F2 Ni2 O5 Sr3 in I4/mmm, tetragonal by DFT-r2SCAN → max. atomic spin moment m_s 1.090 μ_B
Co1 F6 K2 Mn1 in P4/mmm, tetragonal, [100] axis strained uniaxially by +2.4% by DFT-HSE06 (remark: not the ground state) → max. atomic spin moment m_s 4.173 μ_B
vanadium(III) oxychloride in Pmmn, orthorhombic, (001) plane strained biaxially by +2.25%, remaining dimensions unchanged by rVV10 → max. atomic spin moment m_s 1.516 μ_B, total energy per atom referenced to zero strain 10.16 meV/atom, ⟨σ_∥⟩ (tension positive) 4.058 GPa [observed: unstrained VOCl (orthorhombic, Pmmn): ordered moment 1.48 μB (for V, 4 K)]
copper cobalt tin sulfide in Fmm2, orthorhombic, [001] axis strained uniaxially by +1% by DFT-PBEsol → max. atomic spin moment m_s 1.823 μ_B, total energy per atom referenced to zero strain 0.231 meV/atom, uniaxial stress σ (positive in tension) 0.508 GPa
Co1 Cu1 Ti2 in P4/mmm, tetragonal, +4.5% shear, axes [100] and [001] by BLYP (remark: doubtful) → max. atomic spin moment m_s 0.155 μ_B
Ba1 Fe2 O8 P2 in P-1, triclinic, +2.4% strain along [010], no Poisson relaxation by LDA+U → max. atomic spin moment m_s 3.643 μ_B [observed: unstrained Ba1 Fe2 O8 P2 (R-3): ordered moment 5 μB (for Fe, powder neutron diffraction)]
Ba2TiVS6 in P-3m1, -1% biaxial strain in the (0001) plane by DFT-PBE → max. atomic spin moment m_s 0.271 μ_B, total energy per atom referenced to zero strain 1.643 meV/atom, ⟨σ_∥⟩ (tension positive) -1.097 GPa
Ba1 O9 Si3 V1 in Cc, monoclinic by DFT-r2SCAN → max. atomic spin moment m_s 0.990 μ_B
Al1 Mn8 Nb3 in P3m1, trigonal by DFT-PBE → max. atomic spin moment m_s 1.080 μ_B
Co4 Ge7 Hf2 Sc2 in I4/mmm, tetragonal by DFT-PBE → max. atomic spin moment m_s 0.000 μ_B
stranskiite (CuZn2As2O8) by PBE+U → max. atomic spin moment m_s 0.693 μ_B
BiSbV2O8 in Imm2 by PBE+U → max. atomic spin moment m_s 1.170 μ_B